## Na3As-type sodium phosphide
SevenNet-l3i5 (machine-learned potential) results
volume: 23.5 Å³/atom
experimental value: volume 23.32 Å³/atom (165 K, diffraction)

## BaSb₂ [No. 11], (001) biaxial strain, ε = -1.5%
PET-OMat-S (machine-learned potential) results
volume: 36.1 Å³/atom

## hcp palladium
PBE results
volume: 15.4 Å³/atom
experimental value: Pd (Fm-3m): volume 14.71 Å³/atom (diffraction)

## CIn₂Pt₁₀S [No. 47], at a pressure of 6 GPa
PBE results
volume: 15.3 Å³/atom

## PdPtSi₂ [No. 26], under uniaxial strain of +1% in the [001] direction
PET-MAD-S 1.6 (machine-learned potential) results
volume: 15.0 Å³/atom

## rock-salt indium nitride [No. 225]
PBE+D4 results
volume: 12.9 Å³/atom
experimental value: InN (P63mc): volume 15.39 Å³/atom (diffraction)

## Na2Si2O5 [P4/mmm], -0.5% biaxial strain in the (100) plane
LDA results
volume: 9.4 Å³/atom
experimental value: unstrained Na2Si2O5 (P21/c): volume 13.09 Å³/atom (diffraction)

## fluorite magnesium fluoride
PBE results
volume: 10.4 Å³/atom
experimental value: MgF2 (P42/mnm): volume 10.73 Å³/atom (diffraction)